DFT results

WMo2 (space group P-3m1) (+3% uniaxial strain parallel to [0001]) was studied in PBEsol, where its cell volume per atom equals 15.6 Å³/atom.

NaZnVO4 (space group Cmcm) was studied in rev-vdW-DF2 (remark: doubtful: it includes the strain energy of another functional's geometry), where its formation energy from the elements equals -2.17 eV per atom.

Within LDA, CsCl-type rhodium aluminide is found to have an electronic density of states near the Fermi level (within about 0.2 eV) of 0.253 states/eV per atom, a G_VRH of 103.7 GPa, a VRH Young's modulus of 269.7 GPa, an elastic stiffness constant C11 of 331.5 GPa, an elastic stiffness constant C12 of 172.7 GPa and an elastic stiffness constant C44 of 123.9 GPa.

Within PBEsol, In2GaScN4 (space group I-4) (+2.4% biaxial strain in (100), no Poisson relaxation) is found to have an average nearest-neighbor distance of 2.061 Å, a shortest In nearest-neighbour distance of 2.190 Å and a longest In bond length in the first coordination shell of 2.205 Å.

Ga2AlBAs4 (space group Pmm2) was studied in r2SCAN+D3(BJ) (remark: doubtful), where its hole eff. mass (directional harmonic avg.) equals 0.807 mₑ.

InGaN2 (space group P3m1) (+1.5% biaxial strain in (0001), no Poisson relaxation) was studied in GFN1-xTB (tight binding) (remark: without LO-TO splitting), where its highest optical phonon frequency at Γ equals 449 cm-1.

BaPbTi2O6 (space group Amm2) was studied in SCAN, where its conduction-band effective mass equals 0.82 mₑ.

Ag4Cu3In3 (space group Amm2) (20 GPa) was studied in PW91, where its electronic density of states near the Fermi level (within about 0.2 eV) equals 0.246 states/eV per atom.

Within SCAN, rock-salt strontium telluride (+3% biaxial strain parallel to (001)) is found to have a hole eff. mass (directional harmonic avg.) of 0.397 mₑ, an E_strained − E_unstrained of 16.90 meV/atom and an average of the two in-plane principal stresses (tension taken as positive) of 2.244 GPa.

SiGe (space group Pmma) was studied in PBEsol, where its cell volume per atom equals 21.3 Å³/atom.

Sr2FeCoO6 (space group P4/mmm) was studied in PBEsol, where its electronic density of states near the Fermi level (within about 0.2 eV) equals 0.366 states/eV per atom, its electron spin polarization in an energy window around E_F equals -55.62 % and its maximum site-projected spin moment equals 2.699 μ_B.

Within PBEsol, Cd3In (space group Immm) (+0.8% uniaxial strain parallel to [100]) is found to have a unit-cell edge length a of 2.949 Å, a b-axis length of 5.539 Å, a lattice parameter c of 11.09 Å, a density of 8.292 g/cm3, an average nearest-neighbor distance of 2.949 Å and a shortest In nearest-neighbour distance of 2.949 Å.

Ge2Sc2SeTe4 (space group Cm) was studied in r2SCAN+rVV10, where its cell volume per atom equals 27.8 Å³/atom.

Experimentally, SiC (phase not stated) has a formation enthalpy of -65.3 kJ/mol (298 K, marked uncertain). SiC (space group P-6m2) was studied in r²SCAN (remark: doubtful: it includes the strain energy of another functional's geometry), where its formation energy from the elements equals 1.12 eV per atom.

Within rev-vdW-DF2, NbWSe4 (space group Cm) is found to have a cell volume per atom of 21.0 Å³/atom.

Cd2SeTe (space group P3m1) (+2.25% biaxial strain parallel to (0001)) was studied in LAK, where its frequency of the lowest Γ-point optical mode (negative values denote imaginary frequencies) equals 24.07 cm-1.

Within CHGNet 0.3.0 (machine-learned potential), Sc3AlN4 (space group Cmmm) (under uniaxial strain of +2% in the [001] direction, other dimensions fixed) (remark: without LO-TO splitting) is found to have a highest optical phonon frequency at Γ of 638 cm-1.

Li3AuO3 (space group P42/mnm) was studied in HSE06, where its calculated VBM–CBM gap equals 3.49 eV.

As measured, KI (rocksalt, Fm-3m) at ambient pressure has a band gap of 6.0 eV. Within PBE0, potassium iodide (space group P63/mmc) (1 GPa) is found to have a calculated VBM–CBM gap of 5.58 eV.

Within r²SCAN, wurtzite zinc(II) oxide (space group P63mc) (+2.4% uniaxial strain parallel to [0001]) is found to have a frequency of the lowest Γ-point optical mode (negative values denote imaginary frequencies) of 91.62 cm-1.

Within LDA, cubic potassium niobium oxide is found to have a calculated VBM–CBM gap of 1.35 eV.

Within PBE, PbHgSSe (space group P3m1) is found to have a cell volume per atom of 32.4 Å³/atom.

As measured, unstrained BaTiO3 (P4mm) has a highest zone-centre phonon of 515 cm⁻¹ (single crystal, Raman). tetragonal perovskite BTO (+3% biaxial strain parallel to (110)) was studied in LDA (remark: without LO-TO splitting), where its highest optical phonon frequency at Γ equals 534 cm-1.

Mo2VReS8 (space group Pmm2) was studied in r²SCAN, where its electronic density of states near the Fermi level (within about 0.4 eV) equals 0.387 states/eV per atom.

Within PBE+D3, Au4NF (space group P-43m) is found to have a cell volume per atom of 19.1 Å³/atom.

TlGaPAs (space group R3m) was studied in PET-MAD-S 1.6 (machine-learned potential), where its frequency of the lowest Γ-point optical mode (negative values denote imaginary frequencies) equals 44.92 cm-1.

As measured, unstrained CaCl2 (Pnnm) has a band gap of 10.5 eV (single crystal, XPS and quantum yield). CaCl2 (space group Pnnm) (on the lattice of CaBr2) was studied in r²SCAN, where its calculated VBM–CBM gap equals 5.88 eV.

Mo2PtNi (space group P2/m) was studied in PBE, where its electronic density of states near the Fermi level (within about 0.2 eV) equals 1.048 states/eV per atom and its mean Fermi velocity ⟨v_F⟩ equals 4.407 10⁵ m/s.

NbTiCSi (space group P4/mmm) (at 3 GPa) was studied in PBE, where its relative volume variation equals -1.612 %.

Within LAK, Ba2SrIrO6 (space group Fm-3m) (remark: not the ground state) is found to have a calculated VBM–CBM gap of 0.82 eV.

A sheet of Bi3SbSe6 was studied in PBE (remark: doubtful), where its electron affinity equals 5.12 eV.

Within PBE, GeSi2 (space group Cm) (at 4 GPa) is found to have a hole eff. mass (directional harmonic avg.) of 0.207 mₑ.